Simulation summary

Formula & Symmetry & System & measured & Method & Remark & Result \\
\hline
Si2GeSn & Pm & +3% biaxial strain in the (010) plane & - & GGA-PBEsol & - & calculated electronic band gap 0.00 eV \\
ZrSiC2 & P3m1 & - & - & DFT-LDA & - & V/N 12.8 Å³ per atom \\
GeSiN$_{2}$O & Cm, monoclinic & -0.5% isotropic strain within the (001) plane & - & GGA-PBEsol & - & effective mass of electrons 0.45 m_0 \\
TiMo & Cmmm, orthorhombic & - & - & GGA-PBEsol & - & lowest optical phonon frequency at Γ (imaginary shown as negative) 175.2 1/cm \\
HfTi$_{3}$O$_{8}$ & Cmmm, orthorhombic & - & - & GGA-PBEsol & - & direction-averaged hole mass m$_{h}$ (harmonic mean) 2.510 m_0 \\
Cu$_{2}$InGaO$_{4}$ & P$\bar{3}$m1, trigonal & - & - & WC & - & bulk modulus 150 GPa \\
SiGe & P3m1, trigonal & pressure: 4 GPa & Si0.5Ge0.5 (diamond-type random alloy, Fd-3m): highest zone-centre phonon 490 cm⁻¹ (film, 300 K, Raman scattering) & GGA-PBEsol & without LO-TO splitting & highest phonon wavenumber at q = 0 (without LO–TO splitting) 504 1/cm \\
8H-SiC & P6$_{3}$mc, hexagonal & - & SiC (α, P63mc): electron mass 0.6 m_e (averaged effective mass) & GFN1-xTB (tight binding) & - & effective mass of electrons 0.54 m_0 \\
L12 PdAu3 & Pm-3m & - & - & SevenNet-l3i5 (machine-learned potential) & - & longitudinal wave speed c$_{L}$ in a polycrystal 3.375 km/s; transverse acoustic velocity v$_{T}$ in polycrystalline form 1.288 km/s; elastic Debye temperature θ$_{D}$ 167.8 K \\
Pt$_{2}$GeSi & P2$_{1}$/m, monoclinic & - & - & MACE-MPA-0 (machine-learned potential) & - & lowest optical phonon frequency at Γ (imaginary shown as negative) 29.91 1/cm \\
InLiO & P4/mmm, tetragonal & - & - & WC & - & average DOS within approximately ±0.2 eV of the Fermi level 0.158 states/eV per atom; ⟨v$_{F}$⟩ 7.606 10⁵ m/s \\
TaNb$_{3}$CN$_{3}$ & Pmm2, orthorhombic & - & - & GGA-PBE & - & average DOS within approximately ±0.2 eV of the Fermi level 0.371 states/eV per atom \\